Computed values

TlNbTeO6 (Ima2), temperature: 300 by Boltzmann equation in the hybrid HSE06 -> avg. phonon linewidth/frequency (300 K, BTE, HSE06) 15.11 %
NbMo4 (C2/m), (100) surface by r²SCAN -> surface energy per unit area 3.08 J/m2
SrNiAs2 (strontium nickel arsenide) (Cmcm), (010) surface plane, spin polarisation off by r²SCAN+rVV10 -> surface energy per unit area 0.92 J/m2
CuMnO2 (copper manganese oxide) (C2/m), (100) surface plane by r²SCAN -> surface energy per unit area 0.40 J/m2
LiNdTi2O6 (lithium neodymium titanium oxide) (Pmc21) by HSE06 -> phonon thermal conductivity in the direction of highest conductivity at 300 K from HSE06 Boltzmann transport calculations 4.14 W/mK
ZnRh2O4 (Fd-3m) by r²SCAN -> κ_L along a at 300 K (BTE, r2SCAN) 52.39 W/mK, κ_lat,b (300 K, BTE, r2SCAN) 52.39 W/mK, κ_L along c at 300 K (r2SCAN-BTE) 52.39 W/mK, MFP below which phonons contribute 50% of κ_lat at 300 K (r²SCAN, BTE) 183.6 nm, isotropic average of the lattice thermal conductivity tensor at 300 K without isotopic disorder (phonon Boltzmann equation, r2SCAN meta-GGA) 54.57 W/mK, 4ph scattering rate Γ_4ph normalised by the total rate for heat-carrying modes at 300 K (BTE with r2SCAN force constants) 6.6 %
TaNb3V4O20 (tantalum niobium vanadium oxide) (Pm), (001) surface plane by r²SCAN -> surface energy per unit area 0.65 J/m2
CuHg2InS4 (copper mercury indium sulfide) (I-42m) by r²SCAN -> crystal density 6.25 g cm⁻³, E_compound − E_competing phases 15 meV per atom, cohesive energy per atom 2.80 eV per atom
Sc6SbS5 (C2/m) by the Boltzmann equation for a metal (r²SCAN, scaled by Ziman's formula, with PBEsol's spin-orbit correction) -> r2SCAN Ziman electron-phonon resistivity at 77 K, SOC-corrected where applicable 9.13 micro-ohm cm
ThRh5P2 (thorium rhodium phosphide) (Immm) by r²SCAN, Reuss's bound at 300 K -> r2SCAN Reuss-averaged bulk modulus at 300 K 202.3 GPa
Ag2HgSnTe3S (Cm) by HSE06 -> theoretical E_g^dir 0.53 eV
SrZnSb2 (strontium zinc antimonide) (Pnma) by r²SCAN -> bulk modulus B_0 40 GPa
Ca3Ni4Si4 (I-43m) by r²SCAN, with independent particles -> imaginary refractive index k of the film at 193 nm 1.66, n_film(193 nm) 1.46, thickness needed to block 193 nm light to OD 3 66 nm
CrB-type PrNi by r²SCAN -> atomic volume 22.2 A^3/atom [measured: volume = 22.06 Å³/atom (diffraction)]
AgHgAsO4 (Fdd2) by r²SCAN+rVV10 -> bulk modulus B_0 79 GPa
MgCd2S3 (magnesium cadmium sulfide) (Cmc21) by r²SCAN+rVV10 -> crystal density 3.96 g cm⁻³, E_compound − E_competing phases 17 meV per atom, cohesive energy per atom 3.36 eV per atom